We ran HSE06 with spin-orbit coupling on tetragonal InPS4 (I-4, No. 82) (r2SCAN-optimized structure) and found that its calculated least direct gap is 3.62 eV. Experiment gives it a band gap of 3.44 eV.

When Mg2GeSe4 (Pnma) (on the r2SCAN structure) is calculated with mBJ, the calculated least direct gap is 2.43 eV. When Mg2GeSe4 (Pnma) is measured, the band gap is 2.02 eV (orthorhombic, single crystal).

When NaCl-type barium monoselenide (cell and ions relaxed in r2SCAN+rVV10) is calculated with LC-ωPBE, the calculated least direct gap is 7.75 eV. Measurements on BaSe (Fm-3m) find a smallest direct gap of 3.66 eV (NaCl type, single crystal, 2 K, direct gap at X point).

When alpha-trilithium nitride is calculated with PBE0, the calculated least direct gap is 2.92 eV.